Task: estimate the PET-OMat-S (machine-learned potential) result for ordered Ga<sub>0.5</sub>Al<sub>0.5</sub>N (P3m1) (-0.75% uniaxial strain along [0001]).
Answer: softest optical mode frequency at q = 0 (negative if unstable) 184.6 1/cm

Q: What does r2SCAN+SOC give for YPtSb (F-43m) (-2% biaxial strain in the (001) plane)?
A: The atomic volume is 23.2 Å3/atom.
In experiments on unstrained YPtSb (F-43m), the volume is 23.05 Å³/atom (diffraction).

Task: estimate the LDA result for GeBiSbTe4 (R3m).
Answer: softest optical mode frequency at q = 0 (negative if unstable) 37.86 1/cm

Task: estimate the PBEsol+U result for calcite-type ScBO3 (R-3c).
Answer: m<sub>e</sub>* 1.48 mₑ

Task: estimate the HSE06@PBE result for Cs1 Ge1 H6 Na1 (F-43m).
Answer: computed min. direct gap 2.087 eV

Task: estimate the PBE result for TaO2F (P4/mmm) (-3.6% uniaxial strain along [001], other dimensions held) (remark: without LO-TO splitting).
Answer: highest phonon wavenumber at q = 0 (without LO–TO splitting) 604 1/cm

Task: estimate the r2SCAN result for an isolated sheet of Pt1 Se2.
Answer: electron affinity 4.37 eV

Task: estimate the PBEsol result for L12 NiAu<sub>3</sub> (+3% uniaxial strain along [110]).
Answer: atomic volume 15.7 Å3/atom

Q: What does PBE give for Ga1 In1 O3 (R3c)?
A: The softest optical mode frequency at q = 0 (negative if unstable) is 127.5 1/cm.

Task: estimate the GFN1-xTB (tight binding) result for InGa3N4 (P3m1) (-2.4% uniaxial strain along [0001]).
Answer: atomic volume 13.7 Å3/atom

Task: estimate the PBEsol result for Fe2 Mn1 (C2/m) (+1.5% biaxial strain in the (001) plane).
Answer: near-Fermi-level density of states (DOS, window half-width ≈ 0.4 eV) 1.183 states/eV per atom, largest local magnetic moment (spin contribution) 1.532 Bohr magnetons and average in-plane normal stress (+ tensile, − compressive) 7.555 GPa

Q: What does r2SCAN give for MgSn5O6 (Cm) (+1.6% uniaxial strain along [010])?
A: The atomic volume is 17.6 Å3/atom.